Simulation summary

1. AgPdF6 (space group Cc, no. 9): r2SCAN and HSE06 elastic constant C11 58.3 GPa, elastic constant C12 28.4 GPa, elastic constant C13 36.7 GPa, elastic constant C22 58.9 GPa, elastic constant C23 37.3 GPa, elastic constant C33 77.7 GPa
2. SrLaSbTe (space group R3m, no. 160): r2SCAN+rVV10 and r2SCAN strongest IR peak position 124 cm⁻¹, IR intensity of the most intense mode 659 km/mol, total infrared absorption intensity 1029 km/mol, maximum polar-mode LO frequency ωLO 169 cm⁻¹
3. MgGa2S4 (space group R-3m, no. 166), 600 K: r2SCAN+rVV10 median velocity of phonons carrying heat along the best-conducting direction 2.3 km/s, median lifetime of heat-carrying phonons along the direction of highest thermal conductivity 8.3 ps
4. Ba3CaO4 (space group Amm2), holes: HSE06+SOC Seebeck coefficient S at T = 900 K and doping concentration 1e+18 cm⁻³ 805 μV/K, Seebeck coefficient S at T = 900 K and doping concentration 1e+19 cm⁻³ 607 μV/K, Seebeck coefficient S at T = 900 K and doping concentration 1e+20 cm⁻³ 410 μV/K, Seebeck coefficient S at T = 900 K and doping concentration 1e+21 cm⁻³ 221 μV/K
5. GeAsS (space group Pnna, no. 52): r2SCAN+rVV10 mean force-constant self-term for Ge 224 N/m, mean force-constant self-term for As 154 N/m, mean force-constant self-term for S 145 N/m
6. La2MgO4 (space group I4/mmm, no. 139): DFT-r2SCAN static dielectric constant ε0 45.5
7. SiO2 (space group Cmc21, no. 36), electrons: HSE06+SOC peak relaxation-time-normalized power factor at 300 K 3.3 ×10¹⁰ W/(m K² s), peak relaxation-time-normalized power factor at 600 K 8.7 ×10¹⁰ W/(m K² s), peak relaxation-time-normalized power factor at 900 K 14 ×10¹⁰ W/(m K² s)
8. Cu6Fe2SnS8 (space group P-4m2, no. 115), 300 K: DFT-r2SCAN frequency at which the normalised accumulated lattice thermal conductivity for 100 nm crystallites reaches 50% 45 cm⁻¹, frequency at which the normalised accumulated lattice thermal conductivity for 100 nm crystallites reaches 90% 79 cm⁻¹
9. Janus SnSeS (space group P3m1, no. 156): r2SCAN+rVV10 cV(298 K) 0.305 J/(g K)
10. Ba2V(BO3)2 (space group C2/m, no. 12): DFT-HSE06 ion-clamped dielectric constant 3.40, index of refraction 1.84, birefringence δ 0.124, sub-bandgap reflectance 0.088, αe 14.9 Å³ per formula unit
11. GaAlN2 (space group Pmc21, no. 26): DFT-r2SCAN temperature derivative of the energy gap at 300 K -0.44 meV/K, band gap ZPR -342 meV, ΔEg at 300 K relative to the static-lattice gap -406 meV, change in band gap from 0 to 300 K -64 meV, average electronic dielectric constant 4.80; vs lab value: Al0.5Ga0.5N (alloy, P63mc): electronic permittivity = 4.4 (film, in the basal plane, infrared ellipsometry)
12. Sr3ScRhO6 (space group R-3c, no. 167), 300 K: DFT-r2SCAN lattice thermal conductivity κL in the a direction 5.3 W m-1 K-1, κL along b 5.3 W m-1 K-1, phonon thermal conductivity parallel to c 10 W m-1 K-1
13. orthorhombic PdS2 (space group Pbca): r2SCAN+SOC (remark: The undoped crystal's own electrons and holes change the coefficient by 10 μV/K or more up to 10¹⁹ per cm³ at 300 K, up to 10²⁰ at 600 K and up to 10²⁰ at 900 K, and the second set's often at heavier doping and lower temperature too. Those values, of which some even have their sign reversed, hang on the gap, and on giving electrons and holes the same relaxation time. r2SCAN usually makes a gap too narrow. HSE06 gives these bands a gap of 0.86 eV) undoped electrical conductivity over relaxation time at 300 K 0.70 ×10¹⁸ per Ω m s, undoped electrical conductivity over relaxation time at 600 K 3.6 ×10¹⁸ per Ω m s, undoped electrical conductivity over relaxation time at 900 K 8.0 ×10¹⁸ per Ω m s
14. Ba2Al2O5 (space group Imma, no. 74): DFT-HSE06 ion-clamped dielectric constant 3.56, index of refraction 1.89, birefringence δ 0.003, sub-bandgap reflectance 0.095, αe 13.5 Å³ per formula unit
15. SrPt2Si (space group P6222, no. 180): DFT-r2SCAN temperature coefficient of resistivity at 300 K 0.36 % per K, electrical resistivity at 77 K 11 micro-ohm cm, 8 nm wire resistivity at 300 K along the best of three axes 89 micro-ohm cm, current-weighted electron mean free path at 300 K 4.4 nm, Drude relaxation time at 300 K 10 fs, electron thermal conductivity ke at 300 K (WF law) 12 W m-1 K-1
16. LaPtGa6 (space group P4/mmm, no. 123): PBEsol+SOC ħω_p,a 4.8 eV, plasma frequency ωp along c 3.4 eV
17. Sr3Ca3As4P2 (space group P-62m, no. 189), holes: HSE06+SOC Seebeck coefficient S at T = 600 K and doping concentration 1e+18 cm⁻³ 507 μV/K, Seebeck coefficient S at T = 600 K and doping concentration 1e+19 cm⁻³ 325 μV/K, Seebeck coefficient S at T = 600 K and doping concentration 1e+20 cm⁻³ 158 μV/K, Seebeck coefficient S at T = 600 K and doping concentration 1e+21 cm⁻³ 56 μV/K
18. beta-AgI (space group P63mc, no. 186): r2SCAN and r2SCAN+rVV10 (remark: signs depend on the cell's orientation) 33 component of the linear electro-optic tensor r -4.05 pm/V, 13 component of the linear electro-optic tensor r 2.28 pm/V, 51 component of the linear electro-optic tensor r 2.08 pm/V
19. ZnScInS4 (space group Imma, no. 74): DFT-r2SCAN cV(298 K) 0.450 J/(g K)
20. SnTaF7 (space group P21/m, no. 11), holes: r2SCAN+SOC peak relaxation-time-normalized power factor at 300 K 15 ×10¹⁰ W/(m K² s), peak relaxation-time-normalized power factor at 600 K 22 ×10¹⁰ W/(m K² s), peak relaxation-time-normalized power factor at 900 K 23 ×10¹⁰ W/(m K² s)
21. BaGeTeO6 (space group P-31c): DFT-r2SCAN phonon contribution to the Helmholtz free energy (T = 50 K) 71 meV/atom, phonon contribution to the Helmholtz free energy (T = 100 K) 70 meV/atom, phonon contribution to the Helmholtz free energy (T = 200 K) 60 meV/atom, phonon contribution to the Helmholtz free energy (T = 298 K) 44 meV/atom, phonon contribution to the Helmholtz free energy (T = 600 K) -41 meV/atom, phonon contribution to the Helmholtz free energy (T = 1000 K) -208 meV/atom
22. Ir4Si5 (space group P21/m): HSE06+SOC largest principal value of the undoped σ/τ tensor at 300 K 590 ×10¹⁸ per Ω m s, largest principal value of the undoped σ/τ tensor at 600 K 590 ×10¹⁸ per Ω m s, largest principal value of the undoped σ/τ tensor at 900 K 590 ×10¹⁸ per Ω m s, undoped electrical conductivity normalised by relaxation time τ (second principal axis, 300 K) 170 ×10¹⁸ per Ω m s, undoped electrical conductivity normalised by relaxation time τ (second principal axis, 600 K) 170 ×10¹⁸ per Ω m s, undoped electrical conductivity normalised by relaxation time τ (second principal axis, 900 K) 170 ×10¹⁸ per Ω m s
23. Co2(AsO4)Cl (space group P21/m, no. 11): r2SCAN+U and HSE06 strongest IR peak position 784 cm⁻¹, IR intensity of the most intense mode 758 km/mol, total infrared absorption intensity 4125 km/mol, maximum polar-mode LO frequency ωLO 986 cm⁻¹
24. InOF (space group Fddd, no. 70), In 3d5/2 core level: DFT-HSE06 BE relative to the VBM 439.57 eV
25. Ba2NbO3N (space group Cmcm, no. 63): DFT-r2SCAN V/N 16.3 A^3/atom
26. Rb2MgH4 (space group Pnma, no. 62), holes: HSE06+SOC Seebeck coefficient S at T = 900 K and doping concentration 1e+18 cm⁻³ 767 μV/K, Seebeck coefficient S at T = 900 K and doping concentration 1e+19 cm⁻³ 568 μV/K, Seebeck coefficient S at T = 900 K and doping concentration 1e+20 cm⁻³ 370 μV/K, Seebeck coefficient S at T = 900 K and doping concentration 1e+21 cm⁻³ 174 μV/K
27. Na2Li3FeO4 (space group Pnnm, no. 58): r2SCAN+U phonon cutoff frequency 765 cm⁻¹, maximum longitudinal phonon frequency at the Gamma point 765 cm⁻¹, average phonon frequency 354 cm⁻¹, equivalent Debye temperature for the first phonon frequency moment 679 K, widest phononic band gap 22 cm⁻¹, vibrational zero-point energy 65.8 meV/atom
28. NiIr2F9 (space group P321): r2SCAN+U Ni RMS displacement per axis at 0 K 0.044 Å, Ir RMS displacement per axis at 0 K 0.028 Å, F RMS displacement per axis at 0 K 0.063 Å
29. tetragonal TaO(PO4): DFT-r2SCAN phonon contribution to the Helmholtz free energy (T = 50 K) 91 meV/atom, phonon contribution to the Helmholtz free energy (T = 100 K) 90 meV/atom, phonon contribution to the Helmholtz free energy (T = 200 K) 83 meV/atom, phonon contribution to the Helmholtz free energy (T = 298 K) 69 meV/atom, phonon contribution to the Helmholtz free energy (T = 600 K) -4 meV/atom, phonon contribution to the Helmholtz free energy (T = 1000 K) -151 meV/atom
30. cubic Mg2Si, electrons: HSE06+SOC Seebeck coefficient S at T = 300 K and doping concentration 1e+18 cm⁻³ -427 μV/K, Seebeck coefficient S at T = 300 K and doping concentration 1e+19 cm⁻³ -236 μV/K, Seebeck coefficient S at T = 300 K and doping concentration 1e+20 cm⁻³ -93 μV/K, Seebeck coefficient S at T = 300 K and doping concentration 1e+21 cm⁻³ -41 μV/K
31. WTe2 (space group P-6m2, no. 187): r2SCAN and r2SCAN+rVV10 ion-clamped dielectric constant 13.5, ionic dielectric constant ε_ion 0.64, index of refraction 3.68, birefringence δ 1.536, sub-bandgap reflectance 0.328, αe 15.4 Å³ per formula unit
32. LiSrGaN2 (space group C2/m): DFT-r2SCAN Li RMS displacement per axis at 0 K 0.079 Å, Sr RMS displacement per axis at 0 K 0.042 Å, Ga RMS displacement per axis at 0 K 0.037 Å, N RMS displacement per axis at 0 K 0.057 Å